DFT results

Task: estimate the r²SCAN+rVV10 result for hexagonal GeSb2Te4.
Answer: net spin moment 0.00 μ_B/atom

Task: estimate the HSE06 result for rocksalt CaTe (space group Fm-3m, no. 225).
Answer: calculated energy band gap 2.34 eV
Experimentally, it has an optical gap of 4.1 eV.